First-principles data

formula  space group  case  theory  remark  calculated minimum vertical band gap [eV]  measured
ScSbSe$_2$Te  #160  2D sheet, 1-layer-thick film  DFT (LDA)  -  0.591  -
(010)-oriented GeSe$_2$O$_6$ surface  #14  7.0-Å-thick slab  HSE06@PBE  -  5.018  bulk GeSe2O6 (P21/c): band gap 5.27 eV (powder, optical diffuse reflectance)
Pt$_2$ZrSe$_3$Te$_3$  #8  2D sheet, 1-layer-thick film  rev-vdW-DF2  doubtful: the gap is so narrow that the bands may be crossed or inverted  0.410  -
BiCaS$_2$F  #129  2D sheet, 2 layers thick  r2SCAN+D3(BJ)  doubtful: the k-points may have missed a band edge, or a crossing of bands  0.689  -
SnZrS$_4$  #10  2D sheet, 1-layer-thick film  DFT-HSE06  -  1.796  -
alpha-PbO  #129  2D sheet, 1-layer-thick film  HSE06@PBE  -  3.630  bulk PbO (P4/nmm): smallest direct gap 2.84 eV (300 K, optical absorption)
(111)-oriented cubic Ag$_2$O surface  -  8.1-Å-thick slab  DFT-HSE06  -  1.591  bulk Ag2O (Pn-3m): band gap 1.2 eV
Ta2O5  Cmmm  -  DFT-PBE  -  2.987  Ta2O5 (Amm2): band gap 4.0 eV (powder, diffuse reflectance)
(11$\bar{2}$0)-oriented ordered Zn$_{0.5}$Hg$_{0.5}$Te surface  #160  11.3-Å-thick slab  r2SCAN+rVV10  -  1.103  -
Bi$_3$SbTe$_6$  #8  2D sheet, 2 layers thick  PBE+D3(BJ)  -  0.523  -
(100)-oriented anatase-type ZrO$_2$ surface  -  6.0-Å-thick slab  HSE06@PBE  -  5.686  bulk ZrO2 (monoclinic, P21/c): smallest direct gap 5.3 eV (electron energy loss spectroscopy)
PbF2  P41212  (001) surface, 6.0 Å film  HSE06@PBE  -  5.599  bulk PbF2 (cubic, Fm-3m): band gap 5.0 eV
(110)-oriented ZnO surface  #216  6.5-Å-thick slab  PBE0@PBE  -  3.705  bulk ZnO (zinc blende, F-43m): band gap 3.27 eV
body-centered tetragonal C  -  -  r2SCAN+D4  -  4.966  C (diamond, Fd-3m): smallest direct gap 7.35 eV
In3P2As  Imm2  (100) surface, 8.4 Å film  DFT-r2SCAN  -  1.462  -
(10$\bar{1}$0)-oriented NiAs-type MgTe surface  -  14.5-Å-thick slab  DFT-HSE06  -  2.208  bulk MgTe (zincblende, F-43m): band gap 3.4 eV (direct, low temperature)